Q: What does r2SCAN + SOC give for Cu₂LaSi₂ [I4/mmm] (remark: not checked against measurements)?
A: The electron-phonon coupling parameter is 0.292, the λtr along the a axis is 0.304, the transport electron-phonon coupling constant λtr along c is 0.299 and the ωln (log-averaged phonon frequency) is 19.2 meV.

Q: What does DFT (r2SCAN) give for LiRh₃ [Imm2] (remark: not checked against measurements)?
A: The electron-phonon coupling parameter is 0.410, the λtr along the a axis is 0.470, the λtr along the b axis is 0.421, the transport electron-phonon coupling constant λtr along c is 0.438 and the ωln (log-averaged phonon frequency) is 19.2 meV.

Q: What does DFT-PBEsol give for B₄Co₂Mo [Immm] (remark: not checked against measurements)?
A: The electron-phonon coupling parameter is 0.172, the λtr along the a axis is 0.160, the λtr along the b axis is 0.198, the transport electron-phonon coupling constant λtr along c is 0.168 and the ωln (log-averaged phonon frequency) is 35.2 meV.

Measurements on Os2Y (P63/mmc) find an electron–phonon coupling constant of 0.63 (hexagonal Laves C14, MgZn2-type, by McMillan's formula, heat capacity with McMillan inversion).
Task: estimate the r2SCAN + SOC result for hexagonal Laves phase Os₂Y (remark: not checked against measurements; the phonons aren't converged; the lattice has imaginary phonons at 295 K in one or more functionals).
Answer: electron-phonon coupling parameter 1.25, λtr along the a axis 1.21, transport electron-phonon coupling constant λtr along c 1.21 and ωln (log-averaged phonon frequency) 11.1 meV